Calculated properties

[r2SCAN] Nb3CN2 (space group Cm, #8): near-Fermi-level density of states (DOS, window half-width ≈ 0.2 eV) = 0.437 states/eV per atom, free-carrier plasma energy averaged over all directions = 3.736 eV, ρ × λ (directional average) = 13.75 10⁻¹⁶ Ω m²
[OFR2] AuZr3 (space group P4/mmm, #123), using the Nb3Au cell parameters: near-Fermi-level density of states (DOS, window half-width ≈ 0.2 eV) = 1.105 states/eV per atom, mean magnitude of the group velocity on the Fermi surface = 3.586 10⁵ m/s
[PBEsol] α-tin monosulfide (remark: doubtful: it relaxed to a cell whose proportions differ from the given one's by over 8%; without LO-TO splitting): highest-frequency Γ mode without LO–TO splitting = 276 cm⁻¹
[HISS] Nb2CSb MAX phase (space group P63/mmc, #194): lowest optical-branch frequency at the BZ center (negative for an imaginary mode) = 95.85 cm⁻¹
[HISS+SOC] ZrGe2 (zirconium digermanide) (space group P21/m, #11): volume per atom = 17.9 Å3/atom [lab value: ZrGe2 (Cmcm): volume 17.78 Å³/atom (diffraction)]
[r2SCAN] Cs3RbS2 (space group P-4m2): E_f = -1.22 eV per atom
[PBEsol] AgPdY2 (space group Amm2, #38): E_f = -0.61 eV per atom
[PET-OMAD-S+D3(BJ) (machine-learned potential)] Mo3S3Se2Te (space group P3m1, #156), +0.8% strain applied along the [1-100] axis: lowest optical-branch frequency at the BZ center (negative for an imaginary mode) = 29.25 cm⁻¹
[r2SCAN] kesterite ZnCu2GeTe4, (110) biaxial strain, ε = -0.5% (remark: without LO-TO splitting): highest-frequency Γ mode without LO–TO splitting = 216 cm⁻¹
[SevenNet-l3i5 (machine-learned potential)] Pt3Ti2 (space group C2/m, #12): E_f = -0.95 eV per atom
[PBEsol] MgCdSTe (space group Pmm2, #25), biaxially strained by -2.25% in the (100) plane, cell otherwise fixed (remark: doubtful): ε_s = 8.9
[r²SCAN+D3(BJ)] Ga2Te5 (digallium pentatelluride) (space group Cmc21, #36): density ρ = 5.690 g cm⁻³, mean nearest-neighbour distance = 2.664 angstrom, lattice constant a = 4.167 angstrom, lattice constant b = 16.09 angstrom, length of lattice vector c = 13.54 angstrom, average nearest-neighbor distance at the 4-coordinate Ga site = 2.655 angstrom [lab value: Ga2Te5 (tetragonal, I4/m): density 5.85 g/cm³]
[rev-vdW-DF2] In4Ni (space group Pm-3m, #221): volume per atom = 24.7 Å3/atom
[PBEsol] SrMg3S4 (space group P4/mmm): computed band gap = 2.18 eV
[HSE06] anatase hafnium oxide: computed direct band gap = 6.373 eV [lab value: HfO2 (phase not stated): smallest direct gap 5.9 eV]
[r²SCAN+D3(BJ)-ATM] Ag5CdSr (space group I-4m2, #119) (remark: doubtful): near-Fermi-level density of states (DOS, window half-width ≈ 0.2 eV) = 0.389 states/eV per atom